{"formula": "TeSe2", "sg": "C2", "case": "-3% uniaxial strain along [010], other dimensions held", "xc": "PET-OMat-S+D3(BJ) (machine-learned potential)", "remark": "doubtful: it relaxed to a cell whose proportions differ from the given one's by over 8%; without LO-TO splitting", "ω_max(Γ) [cm-1]": 180}
{"formula": "Al4PAs3", "sg": "Amm2", "case": "at 4 GPa", "xc": "PBEsol+D3", "computed VBM–CBM gap [eV]": 1.14}
{"formula": "magnesium molybdenum oxide MgMoO4", "sg": "P21/c", "lab value": "MgMoO4 (C2/m): formation enthalpy -329.9 kcal/mol (298 K)", "xc": "r2SCAN+rVV10", "formation energy from the elements [eV/atom]": -2.39}
{"formula": "tolovkite (IrSbS)", "sg": "P213", "lab value": "IrSbS (Pca21): volume 18.23 Å³/atom (diffraction)", "xc": "DFT (PBEsol)", "atomic volume [Å³ per atom]": 18.2}
{"formula": "lanthanum titanium indium carbide LaTi2InC", "sg": "P4/mmm", "xc": "r2SCAN meta-GGA", "remark": "doubtful: the cells may be in different spin or electronic states, so their differences needn't come from the stated change; without LO-TO splitting", "ω_max(Γ) [cm-1]": 489}
{"formula": "TiIrSi2", "sg": "Pmc21", "xc": "HSE03", "atomic volume [Å³ per atom]": 14.0}
{"formula": "SnSTe", "sg": "C2/m", "case": "+1.6% biaxial strain in the (100) plane, other dimensions held", "xc": "HSE06 hybrid DFT", "density of states N(E) averaged over approximately E_F ± 0.2 eV [states/eV per atom]": 0.097}
{"formula": "Mo3S4Se2", "sg": "P3m1", "xc": "rVV10", "atomic volume [Å³ per atom]": 19.3}
{"formula": "hafnium molybdenum oxide HfMo2O8", "sg": "P-3m1", "case": "-2.4% biaxial strain in the (0001) plane", "xc": "vdW-DF2", "min. optical phonon freq. at Γ (imag. as negative) [cm-1]": -40.26}
{"formula": "Pb2SnZnTe4", "sg": "Pm", "xc": "DFT (PBEsol)", "min. optical phonon freq. at Γ (imag. as negative) [cm-1]": 19.94}
{"formula": "CuGaSnTe4", "sg": "I-4", "xc": "r2SCAN meta-GGA", "min. optical phonon freq. at Γ (imag. as negative) [cm-1]": 54.73}
{"formula": "CsSnFBr2", "sg": "P21/m", "xc": "BEEF-vdW", "atomic volume [Å³ per atom]": 35.5}
{"formula": "magnesium mercury zinc sulfide MgHg2ZnS4", "sg": "P3m1", "xc": "PET-OMAD-S (machine-learned potential)", "stiffness matrix element C44 [GPa]": 15.03, "Poisson's ratio (Hill)": 0.370, "speed of sound (longitudinal, polycrystalline) [km s⁻¹]": 3.875, "transverse sound velocity v_t of the polycrystalline aggregate [km s⁻¹]": 1.758, "Debye characteristic temperature from elastic data [K]": 207.4}
{"formula": "Ti2FeIr2PtAl2", "sg": "P-4m2", "xc": "HSE06 hybrid DFT", "stiffness matrix element C13 [GPa]": 156.9, "stiffness matrix element C33 [GPa]": 341.6, "stiffness matrix element C44 [GPa]": 137.7, "largest on-site spin moment [Bohr magnetons]": 1.327, "Poisson's ratio (Hill)": 0.227, "speed of sound (longitudinal, polycrystalline) [km s⁻¹]": 5.073}
{"formula": "zincblende MgSe", "case": "+2.4% biaxial strain in the (111) plane, other dimensions held", "lab value": "unstrained MgSe (zinc blende, F-43m): band gap 4.05 eV (300 K)", "xc": "DD-r2SCANH", "computed VBM–CBM gap [eV]": 4.26}
{"formula": "Ag-Au compound Ag2Au", "sg": "I4/mmm", "case": "+3% biaxial strain in the (001) plane", "xc": "SCAN", "atomic volume [Å³ per atom]": 17.1}
{"formula": "Al2SnGeSe3S", "sg": "Cm", "xc": "PET-MAD-S 1.6 (machine-learned potential)", "polycrystalline shear modulus in the Voigt-Reuss-Hill approximation [GPa]": 19.79, "E_VRH [GPa]": 49.45, "highest zone-center phonon frequency of the computed cell [cm-1]": 453.0, "Poisson's ratio (Hill)": 0.249, "speed of sound (longitudinal, polycrystalline) [km s⁻¹]": 3.689, "transverse sound velocity v_t of the polycrystalline aggregate [km s⁻¹]": 2.131}
{"formula": "Ta3Mo2", "sg": "I4/mmm", "xc": "HSE06 hybrid DFT", "density of states N(E) averaged over approximately E_F ± 0.2 eV [states/eV per atom]": 0.765}
{"formula": "lithium tantalum oxide Li3TaO4", "sg": "C2/m", "case": "-1% biaxial strain in the (001) plane", "lab value": "unstrained Li3TaO4 (alloy, Fm-3m): band gap 4.65 eV", "xc": "HSE06 hybrid DFT", "computed VBM–CBM gap [eV]": 3.96}
{"formula": "SrCaNCl", "sg": "P-3m1", "xc": "DFT-LDA", "stiffness matrix element C13 [GPa]": 35.11, "stiffness matrix element C33 [GPa]": 124.6, "stiffness matrix element C44 [GPa]": 36.09, "Poisson's ratio (Hill)": 0.250, "speed of sound (longitudinal, polycrystalline) [km s⁻¹]": 5.680, "transverse sound velocity v_t of the polycrystalline aggregate [km s⁻¹]": 3.278}
{"formula": "CuTlGeS4", "sg": "I-4", "case": "on the lattice of CuInGeS4", "xc": "HSE06 hybrid DFT", "computed lowest direct band-gap energy E_dir [eV]": 1.609}
{"formula": "Ti2Ru3P2", "sg": "R3m", "xc": "PET-OMat-S (machine-learned potential)", "min. optical phonon freq. at Γ (imag. as negative) [cm-1]": 129.2}
{"formula": "Mo-Au-Cu compound MoAu2Cu", "sg": "P4mm", "xc": "SevenNet-l3i5 (machine-learned potential)", "min. optical phonon freq. at Γ (imag. as negative) [cm-1]": 46.41}
{"formula": "La-Cu-Ni compound La6Cu3Ni", "sg": "Amm2", "case": "-0.5% uniaxial strain along [010]", "xc": "HSE06 hybrid DFT", "density of states N(E) averaged over approximately E_F ± 0.2 eV [states/eV per atom]": 0.799, "strain-induced change in total energy [meV/atom]": 0.133, "uniaxial stress σ (positive in tension) [GPa]": -0.249}
{"formula": "Mn-Fe-Al compound MnFeAl2", "sg": "P4/mmm", "case": "+2% biaxial strain in the (100) plane, other dimensions held", "xc": "DFT-LDA", "density of states N(E) averaged over approximately E_F ± 0.2 eV [states/eV per atom]": 0.895, "mean carrier speed at the Fermi energy [10⁵ m/s]": 2.498, "spin polarization near the Fermi level [%]": -45.51, "largest on-site spin moment [Bohr magnetons]": 2.095}
{"formula": "scandium gallium aluminum phosphide Sc2GaAl3P6", "sg": "P31m", "xc": "r2SCAN-L", "m_e* [m₀]": 1.28}
{"formula": "zinc scandium sulfide ZnScS2", "sg": "R-3m", "xc": "PET-OMAD-S (machine-learned potential)", "formation energy from the elements [eV/atom]": -1.20}
{"formula": "Sc-Au-Li-Cu compound Sc4Au6LiCu", "sg": "I4mm", "xc": "DFT (PBEsol)", "bulk modulus K [GPa]": 117}
{"formula": "silver cadmium tin selenide Ag2CdSnSe4", "sg": "I-42m", "case": "+4.5% biaxial strain in the (110) plane, other dimensions held", "xc": "DFT (PBEsol)", "min. optical phonon freq. at Γ (imag. as negative) [cm-1]": 35.04}
{"formula": "Ba4Cd", "sg": "P-1", "xc": "HISS", "density of states N(E) averaged over approximately E_F ± 0.4 eV [states/eV per atom]": 1.103}
{"formula": "Al2TeS", "sg": "R3m", "case": "on the lattice of Ga2TeS", "xc": "DFT-LDA", "density of states N(E) averaged over approximately E_F ± 0.2 eV [states/eV per atom]": 0.267, "mean carrier speed at the Fermi energy [10⁵ m/s]": 6.515}
{"formula": "zirconium germanide Zr2Ge", "sg": "I4/mcm", "xc": "HISS", "atomic volume [Å³ per atom]": 19.8}